Computed values

AlInGa2As3Sb (Amm2, No. 38), +4.5% (001) biaxial strain by GGA-PBEsol -> volume per atom 26.6 Å^3/atom
RhSi (P21/c, No. 14) by r²SCAN -> volume per atom 13.2 Å^3/atom [experiment: volume 13.04 Å³/atom (diffraction)]
Zr8CuRuRh2 (I4/mmm, No. 139) by SOGGA11 -> volume per atom 19.5 Å^3/atom
MgYLu2O (P4/mmm, No. 123) by MS-PBEl -> volume per atom 21.7 Å^3/atom
beta-cristobalite SiO2 (I-42d), +1.5% biaxial strain in the (110) plane by MACE-MPA-0 (machine-learned potential) -> volume per atom 16.2 Å^3/atom [experiment: unstrained SiO2 (P3221): volume 12.54 Å³/atom (diffraction)]
Ta3TiV2C6 (P4mm, No. 99) by GGA-PBEsol -> volume per atom 10.1 Å^3/atom
half-Heusler YPdSb by r²SCAN -> volume per atom 23.7 Å^3/atom
TiIrPtCo (Pmmm) by r²SCAN -> volume per atom 13.5 Å^3/atom
PbSi7 (Cm, No. 8) by GGA-PBEsol -> volume per atom 22.0 Å^3/atom
rhombohedral Sb, -0.5% (11-20) biaxial strain by r²SCAN -> volume per atom 31.4 Å^3/atom [experiment: unstrained Sb (R-3m): volume 29.96 Å³/atom (4 K, diffraction)]
CaPdP (P63/mmc, No. 194) by GGA-PBEsol -> volume per atom 19.4 Å^3/atom
In4AlP4Sb (Imm2), +1.5% uniaxial strain along [010] by GFN1-xTB (tight binding) -> volume per atom 26.5 Å^3/atom